Computed values

At the r²SCAN+rVV10 level, a random alloy of CuAlTe0.208Se1.792 [I-42d] shows a V/N of 21.9 Å^3/atom.

According to r²SCAN+rVV10, Ca2LaIr [Amm2] has a V/N of 32.9 Å^3/atom.

At the DFT (r2SCAN) level, a random alloy of Zn0.375Mg0.625GeO3 [R-3, #148] shows a V/N of 9.8 Å^3/atom.

According to DFT (r2SCAN), a random alloy of La0.467Y0.533Ir3B2 [P6/mmm] has a V/N of 13.6 Å^3/atom.

At the r²SCAN+rVV10 level, a random alloy of Bi2S1.5Se1.5 [Pnma, #62] shows a V/N of 26.8 Å^3/atom.

According to r²SCAN+U, a random alloy of LaNi0.5Fe0.5O3 [R-3c, #167] (remark: The cell didn't keep the structure that is given, since the atoms of one kind of site moved 0.15 Å together, so its values are those of a distorted form; One of its two starts of the spins gave no result, and may have been far lower, so its energies are only upper limits) has a V/N of 11.8 Å^3/atom.

At the DFT (r2SCAN) level, titanite-type CaAlSiO4F shows a V/N of 10.8 Å^3/atom. In the lab, it shows a volume of 10.76 Å³/atom (diffraction).

According to DFT (r2SCAN), a random alloy of Co2Mn0.5Hf0.5Sn [Fm-3m] has a V/N of 14.2 Å^3/atom.

At the r²SCAN+rVV10 level, KPaI6 (potassium protactinium iodide) [C2/m, #12] shows a V/N of 46.6 Å^3/atom.

According to DFT (r2SCAN), Mn2CrO5 [P-1] has a V/N of 9.8 Å^3/atom.

According to DFT (r2SCAN), magnesium diselenite [Pbcn, #60] has a V/N of 13.4 Å^3/atom.

At the r²SCAN+U level, a random alloy of BiFe0.5Al0.5O3 [R3c] shows a V/N of 11.9 Å^3/atom.